Simulation summary

compound & symmetry & case & method & remark & result & experiment \\
\hline
LiLuS2 & R-3m & - & vdW-DF2 & - & lowest q = 0 optical phonon frequency ν$_{opt}$ (minus sign if imaginary) 134.4 cm-1 & - \\
NbZrSi$_{2}$O$_{7}$ & C2, No. 5 & using the ZrVSi$_{2}$O$_{7}$ cell parameters & r²SCAN & doubtful: a missing or small moment may come from starting with too little spin, or none & mean density of states in a window of roughly ±0.4 eV centred on E$_{F}$ 0.308 states/eV per atom & - \\
Sc$_{4}$P$_{3}$Se & Pm$\bar{3}$m, No. 221 & - & optB88-vdW & - & formation enthalpy -1.71 eV atom⁻¹ & - \\
BaHOI & P6$_{3}$mc, No. 186 & - & SG4 & - & directionally averaged hole effective mass (harmonic mean) 1.079 m0; modulus of rigidity (Hill average) 7.92 GPa; Hill Young's modulus E$_{H}$ 21.63 GPa; single-crystal elastic constant C11 45.54 GPa; single-crystal elastic constant C12 22.43 GPa & - \\
CsNa2As & Fm-3m & - & PET-OMAD-S (machine-learned potential) & - & formation enthalpy -0.29 eV atom⁻¹ & - \\
IrCoLaGe$_{2}$ & I$\bar{4}$m2, No. 119 & - & r²SCAN & - & intrinsic resistivity at 300 K 18.7 μΩ·cm & - \\
W$_{7}$Ti$_{2}$ & P$\bar{3}$m1, No. 164 & - & HSE06 & doubtful: it includes the strain energy of another functional's geometry & formation enthalpy -0.05 eV atom⁻¹ & - \\
Pb$_{3}$BeS$_{4}$ & C2/m, No. 12 & - & PBEsol & - & bulk elastic modulus 30 GPa & - \\
InAl$_{5}$As$_{6}$ & P$\bar{3}$1m, No. 162 & - & BEEF-vdW & - & mean density of states in a window of roughly ±0.4 eV centred on E$_{F}$ 0.343 states/eV per atom & - \\
ScSi$_{2}$ & Cmcm, No. 63 & - & rev-vdW-DF2 & - & mean density of states in a window of roughly ±0.2 eV centred on E$_{F}$ 0.372 states/eV per atom & - \\
HfScC$_{2}$ & P6$_{3}$/mmc, No. 194 & - & OFR2 & - & atomic volume 12.5 Å³ per atom & - \\
Li$_{2}$KSbSe$_{3}$S & Cm, No. 8 & - & PBEsol & - & lowest q = 0 optical phonon frequency ν$_{opt}$ (minus sign if imaginary) 50.13 cm-1 & - \\
PbBrCl & P21/m & - & HSE06 & - & calculated energy band gap 3.89 eV & - \\
BeCd$_{2}$SSe$_{2}$ & P3m1, No. 156 & - & HSE06 & - & conduction-band effective mass 0.17 m0 & - \\
PtNb$_{3}$Ta & Cmmm, No. 65 & - & r²SCAN & - & formation enthalpy -0.24 eV atom⁻¹ & - \\
Be$_{7}$CdS$_{5}$Se$_{3}$ & P3m1, No. 156 & - & PBEsol & without LO-TO splitting & highest phonon wavenumber at q = 0 (without LO–TO splitting) 635 cm-1 & - \\
ordered Ge$_{0.25}$Si$_{0.75}$ & R$\bar{3}$, No. 148 & +0.5% biaxial strain parallel to (0001) & r²SCAN & - & atomic volume 19.1 Å³ per atom & - \\
Ni$_{2}$HfSi$_{2}$ & Fmmm, No. 69 & - & r²SCAN & - & a 5.265 Å; lattice parameter b 5.269 Å; lattice parameter c 9.618 Å; calculated density 8.763 g/cm^3; mean NN distance 2.371 Å; average distance from Hf to its 16 nearest neighbors 2.958 Å & - \\
YScV2O8 & I-4m2 & - & HSE06 & - & calculated energy band gap 4.26 eV & - \\
wurtzite ZnS & P6$_{3}$mc, No. 186 & +1% biaxial strain parallel to (10$\bar{1}$0) & PBEsol & - & atomic volume 19.4 Å³ per atom & unstrained ZnS (P63mc): volume = 19.81 Å³/atom (diffraction) \\
CsNa2LaCl6 & R3 & - & r²SCAN & doubtful: two programs disagree under PBEsol & calculated energy band gap 4.98 eV & - \\
Al$_{3}$Ni$_{4}$Nb$_{2}$Ge$_{3}$ & I4/mmm, No. 139 & 5 GPa & PBEsol & - & mean density of states in a window of roughly ±0.4 eV centred on E$_{F}$ 0.359 states/eV per atom & - \\
SnPb$_{2}$SrO & P4/mmm, No. 123 & - & MACE-MPA-0 (machine-learned potential) & - & atomic volume 25.9 Å³ per atom & - \\
Ni3PdCd8 & Pm-3m & on the lattice of Ni3PdIn8 & PBEsol & - & lowest q = 0 optical phonon frequency ν$_{opt}$ (minus sign if imaginary) 71.54 cm-1 & - \\
AlPS$_{4}$ & I$\bar{4}$, No. 82 & -2% biaxial strain parallel to (001) & PET-OMAD-S (machine-learned potential) & - & E$_{strain}$ 1.111 meV atom⁻¹; mean in-plane stress (negative in compression) -0.396 GPa & - \\
AuRh$_{2}$Zr & P4/mmm, No. 123 & using the ZrRh$_{2}$Cu cell parameters & HSE12s & without LO-TO splitting & highest phonon wavenumber at q = 0 (without LO–TO splitting) 245 cm-1 & - \\
Ti3W2Zn & Cmmm & - & LDA & - & mean density of states in a window of roughly ±0.2 eV centred on E$_{F}$ 0.994 states/eV per atom & - \\
alpha-Mg$_{2}$C$_{3}$ & - & shear strain of +2.25% between the [001] and [010] directions & HLE17 & - & calculated energy band gap 2.25 eV & - \\
CdAuSn & F-43m & - & HSE06 & - & atomic volume 23.6 Å³ per atom & - \\
RhYC$_{2}$ & Amm2, No. 38 & -2% uniaxial strain parallel to [010] & PET-MAD-S 1.6 (machine-learned potential) & without LO-TO splitting & highest phonon wavenumber at q = 0 (without LO–TO splitting) 1442 cm-1 & - \\
Cu$_{2}$BeBr$_{4}$ & I$\bar{4}$2m, No. 121 & - & PBEsol & - & directionally averaged hole effective mass (harmonic mean) 1.038 m0; modulus of rigidity (Hill average) 13.49 GPa; Hill Young's modulus E$_{H}$ 35.13 GPa; single-crystal elastic constant C11 40.10 GPa; single-crystal elastic constant C12 18.85 GPa & - \\
MgIn2TiO6 & R3 & - & PBEsol & - & static dielectric constant κ 18.4 & - \\